DFT results

When CdCu5 [P6/mmm] is calculated with DFT-PBE, the mean atomic volume is 14.4 Å³ per atom.
We ran PET-OMat-S (machine-learned potential) on orthorhombic N4 Ti1 V2 W1 [Pmm2, No. 25] (biaxially strained by +1.6% in the (001) plane) and found that its mean atomic volume is 9.6 Å³ per atom.
We ran PBE+D3(BJ) on W4SeTe7 [Pm] (-3% biaxial strain in the (001) plane) and found that its mean atomic volume is 23.5 Å³ per atom.
When tetragonal K1 O6 Sc1 Zr2 [P4/mmm, No. 123] is calculated with SevenNet-l3i5 (machine-learned potential), the mean atomic volume is 14.0 Å³ per atom.
We ran PET-OMat-S (machine-learned potential) on monoclinic Cl1 Cu2 N1 [C2, No. 5] and found that its mean atomic volume is 14.8 Å³ per atom.
We ran SevenNet-l3i5 (machine-learned potential) on cubic Ga6 Y1 [Pm-3m, No. 221] and found that its mean atomic volume is 29.3 Å³ per atom. Measurements on Ga6 Y1 (P4/nbm) find a volume of 19.07 Å³/atom (diffraction).
When monoclinic Ge2 Ni2 Pd1 Pt1 Si2 [Pm, No. 6] is calculated with PET-OMat-S (machine-learned potential), the mean atomic volume is 14.5 Å³ per atom.
We ran DFT-PBE on cubic Co1 La4 Mg1 [F-43m, No. 216] and found that its mean atomic volume is 29.9 Å³ per atom.
When orthorhombic Bi1 Hf2 K1 O6 [Pmm2, No. 25] is calculated with PET-OMat-S (machine-learned potential), the mean atomic volume is 14.3 Å³ per atom.
We ran MACE-MPA-0 (machine-learned potential) on orthorhombic Al4 Tb1 [Imma, No. 74] (biaxially strained by -3% in the (001) plane) and found that its mean atomic volume is 18.3 Å³ per atom.
When cubic rubidium auride [Pm-3m, No. 221] is calculated with DFT-PBE, the mean atomic volume is 36.9 Å³ per atom. As measured, it has a volume of 34.41 Å³/atom (293 K, diffraction).
When monoclinic B2 Hf1 Ti1 [P2₁/m, No. 11] is calculated with DFT (LDA), the mean atomic volume is 11.3 Å³ per atom.
When orthorhombic Fe1 Ni1 Pt2 [Pmmm, No. 47] (uniaxial strain ∥ [001]: +2.4%) is calculated with DFT-PBEsol, the mean atomic volume is 13.2 Å³ per atom.
We ran PET-MAD-S 1.6 (machine-learned potential) on Ga2AlP3 [I-4m2] (-1.6% biaxial strain in the (001) plane) and found that its mean atomic volume is 20.0 Å³ per atom.
We ran PBE+D3(BJ) on orthorhombic Mo3 Nb1 Se8 [Pmm2, No. 25] and found that its mean atomic volume is 20.0 Å³ per atom.
When B2 PdIn is calculated with DFT-PBEsol, the mean atomic volume is 17.1 Å³ per atom.